Computed values

| compound | space group | system | method | remark | atomic volume [Å³ per atom] | experiment |
|---|---|---|---|---|---|---|
| Sc4CPb2 | I4/mmm, #139 | - | r²SCAN+SOC | - | 21.5 | - |
| NbCu2Co | P4/mmm, #123 | - | PET-OMat-S (machine-learned potential) | - | 13.2 | - |
| B2 TiRu | Pm-3m, #221 | under uniaxial strain of -1.5% in the [111] direction | WC | - | 14.1 | unstrained TiRu (Pm-3m): volume 14.42 Å³/atom (diffraction) |
| Ba2Mg6Si2Ge | Cm, #8 | - | PET-OMat-S (machine-learned potential) | - | 26.2 | - |
| Ba2Y2O5 | P2_1/c, #14 | - | DFT-r2SCAN | doubtful: the cell's symmetry or starting geometry may have kept it from a lower structure | 24.7 | - |
| Ta3Ru3Ga2 | R3m, #160 | - | DFT-HSE06 | - | 15.2 | - |
| BaSrAg2BiSb | Imm2, #44 | - | DFT-r2SCAN | - | 31.1 | - |
| PdPtSi2 | P4mm, #99 | under uniaxial strain of -0.5% in the [100] direction | DFT-PBEsol | - | 14.1 | - |
| C4H6As10 | P2_1/c, #14 | under an applied pressure of 1 GPa | r²SCAN+D3(BJ) | - | 16.1 | - |
| Ca4Pd3PtZn2 | C2, #5 | - | PET-OMat-S (machine-learned potential) | - | 21.8 | - |
| FeNi2Ga | P4/mmm | - | DFT-PBEsol | - | 11.3 | - |
| Ag2ZnGa2S5 | Cm, #8 | - | DFT-r2SCAN | - | 21.1 | - |
| C5H14ClN3 | P2_1/c, #14 | under an applied pressure of 6 GPa | rVV10 | - | 6.9 | C5H14ClN3 (P21/c) at ambient pressure: volume 8.91 Å³/atom (120 K, diffraction) |
| Ti2PtNiSi2 | R3m, #160 | under uniaxial strain of -1.2% in the [11-20] direction | DFT-r2SCAN | - | 15.5 | - |
| Zr3Bi2Sb | Cmcm, #63 | - | DFT-PBEsol | - | 23.9 | - |
| Pd9Ni2Te | P4/mmm, #123 | - | DFT-PBEsol | - | 14.6 | - |
| PbV2O6 | P-31m | - | MACE-MPA-0 (machine-learned potential) | - | 13.3 | - |
| ordered HgS0.6Se0.4 | Cm, #8 | - | Stillinger-Weber (force field) | - | 26.3 | - |
| Co4N | Pm-3m | +0.75% biaxial strain in the (001) plane | DFT-PBEsol | - | 10.1 | - |
| C2H6Br5SeTa | Cmc2_1, #36 | -0.8% (100) biaxial strain | rVV10 | - | 19.4 | - |
| CrPd6In | P4/mmm, #123 | under uniaxial strain of +1% in the [100] direction | CHGNet 0.3.0 (machine-learned potential) | - | 15.7 | - |
| C22H10Cl4N2 | P-1 | - | r²SCAN+rVV10 | - | 11.8 | volume 12.57 Å³/atom (174 K, diffraction) |
| LuSiNO2 | Imma, #74 | - | DFT-PBEsol | - | 9.3 | - |
| SrAg4Sb4 | I4/m, #87 | - | DFT-HSE06 | - | 29.2 | - |